Q: What does HSEsol give for rhombohedral ZnMg3O4 (space group R-3m, No. 166)?
A: The calculated E_g is 5.1 eV.

In experiments on unstrained ScS (Fm-3m), the band gap is 0 eV (a metal, no gap).
Task: estimate the DFT-PBE result for rock-salt ScS (space group Fm-3m) (+1.5% biaxial strain in the (110) plane).
Answer: calculated E_g 0.0 eV